AM05 predicts that monoclinic Cd3In2GaP3Se3 in Cm has a harmonic mean of the directional hole effective masses of 0.145 m_e and an energy of mixing ΔE_mix (reference states: CdInPSe and CdGaPSe, both in space group R3m) of -2.422 meV/atom.

r2SCAN meta-GGA predicts that monoclinic WP2 in C2/m (shear strain of +1.8% between the [100] and [010] directions) has an intrinsic resistivity at 300 K of 50 μΩ cm.

DFT-LDA predicts that tetragonal Hg3WN4 in I-42m (remark: doubtful: it includes the strain energy of another functional's geometry) has a heat of formation of 0.3 eV/atom.

In experiments on ZnGeN2 (Pna21), the volume is 11.40 Å³/atom (diffraction). MACE-MPA-0 (machine-learned potential) gives orthorhombic ZnGeN2 in Pna21 an atomic volume of 12 Å³ per atom.